DFT results

formula  space group  case  theory  result  measured
Cu3Au  Fm-3m  -  PBE  density of states within about 0.2 eV of the Fermi level 0.303 states/eV per atom; mean Fermi velocity 10.82 10⁵ m/s  -
HfVNbN3  I4mm  -  PBE  density of states within about 0.2 eV of the Fermi level 0.543 states/eV per atom  -
WNbCSi  Pmm2  -  revTPSS  density of states within about 0.2 eV of the Fermi level 0.443 states/eV per atom; mean Fermi velocity 4.013 10⁵ m/s  -
NiAs-type TiAs  -  -  LDA  density of states within about 0.2 eV of the Fermi level 0.786 states/eV per atom; mean Fermi velocity 3.040 10⁵ m/s  -
CuSn3  P4/mmm  -  LDA  density of states within about 0.2 eV of the Fermi level 0.432 states/eV per atom  -
rock-salt YAs  Fm-3m  under biaxial strain of -3% in the (001) plane  optB86b-vdW  density of states within about 0.2 eV of the Fermi level 0.114 states/eV per atom; energy relative to the unstrained cell 32.37 meV/atom; mean in-plane stress, positive in tension -7.684 GPa  -
WMoGe  I-4m2  -  PBEsol  density of states within about 0.2 eV of the Fermi level 0.728 states/eV per atom; Drude plasma energy (mean over directions) 4.824 eV; Drude plasma energy (in the basal plane) 4.570 eV; Drude plasma energy (along c) 5.296 eV; resistivity times mean free path, ρλ (mean over directions) 10.93 10⁻¹⁶ Ω m²; resistivity times mean free path, ρλ (in the basal plane) 12.09 10⁻¹⁶ Ω m²  -
TiNbCN  P3m1  -  PBEsol  density of states within about 0.2 eV of the Fermi level 0.732 states/eV per atom; mean Fermi velocity 2.472 10⁵ m/s; shear modulus (Hill average) 118.0 GPa; Young's modulus (Hill average) 310.2 GPa; elastic constant C11 500.4 GPa; elastic constant C12 175.4 GPa  TiNbCN (alloy, Fm-3m): Young's modulus 460 GPa (sound velocity)
Cr3Si-type Nb3Si  -  -  LDA  density of states within about 0.2 eV of the Fermi level 1.256 states/eV per atom  -
Ta2MoN3  P-6m2  -  LDA  density of states within about 0.2 eV of the Fermi level 0.374 states/eV per atom  -
LaRu2Si2  I4/mmm  -  PBEsol  density of states within about 0.2 eV of the Fermi level 0.440 states/eV per atom  -
Ti2Cd  I4/mmm  using the Ti2Pd cell parameters  r2SCAN  density of states within about 0.2 eV of the Fermi level 0.728 states/eV per atom; mean Fermi velocity 3.306 10⁵ m/s; Drude plasma energy (mean over directions) 3.924 eV; Drude plasma energy (in the basal plane) 4.392 eV; Drude plasma energy (along c) 2.760 eV; resistivity times mean free path, ρλ (mean over directions) 12.41 10⁻¹⁶ Ω m²  -
rock-salt ZrC  Fm-3m  -  r2SCAN  density of states within about 0.2 eV of the Fermi level 0.134 states/eV per atom; Drude plasma energy (mean over directions) 3.222 eV; resistivity times mean free path, ρλ (mean over directions) 32.20 10⁻¹⁶ Ω m²  -
B1 HfC  -  -  LDA  density of states within about 0.2 eV of the Fermi level 0.144 states/eV per atom; Drude plasma energy (mean over directions) 3.474 eV; resistivity times mean free path, ρλ (mean over directions) 28.21 10⁻¹⁶ Ω m²  -
Hf3WAl2C2  P3m1  -  PBEsol  density of states within about 0.2 eV of the Fermi level 0.297 states/eV per atom  -
CuGeP2  I-42d  -  PBE  density of states within about 0.2 eV of the Fermi level 0.489 states/eV per atom  -
HfZn2  Fd-3m  on the lattice of HfW2  r2SCAN  density of states within about 0.2 eV of the Fermi level 1.080 states/eV per atom  -
Al  Fm-3m  -  PBE+D4  density of states within about 0.2 eV of the Fermi level 0.383 states/eV per atom; mean Fermi velocity 14.87 10⁵ m/s; Drude plasma energy (mean over directions) 12.43 eV; resistivity times mean free path, ρλ (mean over directions) 5.008 10⁻¹⁶ Ω m²  plasma energy 15.2 eV (from fit of measured dielectric function to free-electron model, optical), product of resistivity and mean free path 7.6 10⁻¹⁶ Ω m² (single crystal, by Fuchs' model, residual resistivity against thickness)
Ti3AlB  Pm-3m  on the lattice of Ti3AlC  PBEsol  density of states within about 0.2 eV of the Fermi level 0.551 states/eV per atom  -
α-Ti  P6_3/mmc  at 4.5 GPa  AM05  density of states within about 0.2 eV of the Fermi level 1.023 states/eV per atom  -
V3Sn  Pm-3n  on the lattice of V3Ge  PBE  density of states within about 0.2 eV of the Fermi level 1.369 states/eV per atom; largest spin moment on one atom 0.000 μB  -
NbWMo2  Fm-3m  -  WC  density of states within about 0.2 eV of the Fermi level 0.493 states/eV per atom; mean Fermi velocity 6.931 10⁵ m/s  -
CrB-type CaSi  -  at 6 GPa  PBEsol  density of states within about 0.2 eV of the Fermi level 0.455 states/eV per atom; Drude plasma energy (mean over directions) 3.123 eV; resistivity times mean free path, ρλ (mean over directions) 22.29 10⁻¹⁶ Ω m²  -
WGeC2  P3m1  -  RPBE  density of states within about 0.2 eV of the Fermi level 0.230 states/eV per atom; mean Fermi velocity 5.271 10⁵ m/s  -